compound; space group; experimental value; functional; result
CuAgAu; P21/m; -; r2SCAN; "bare Drude plasma energy 7.30 eV; minimum Drude plasma frequency over polarization directions 6.59 eV; plasmonic FOM (−Re ε/Im ε) at 633 nm 1.7; solar-weighted absorptance of an optically thick sample 23 %; visible light transmission (VLT) through a 10 nm film 42 %; hyperbolic window width 0.00 eV"
monoclinic Sr₂CrSnO₆; C2/m; -; r²SCAN+U shifted to the HSE06 gap; "long-wavelength limit of the optical refractive index n_∞ 2.12; ε_∞ 4.49; refractive index at 589 nm 2.23; long-wavelength birefringence 0.166; 589 nm birefringence 0.245; direct absorption onset at α = 1 μm⁻¹ 2.38 eV"
monoclinic Ni₅Pt₂; C2/c; -; r2SCAN; "electronic density of states N(E_F) with SO coupling 1.08 per eV per atom; cohesive energy E_c including the spin-orbit interaction 4.77 eV/atom"
triclinic C₁₁H₁₂O₅N₂; P1; volume 9.59 Å³/atom (150 K, diffraction); r²SCAN+rVV10; mean atomic volume 9.1 Å³ per atom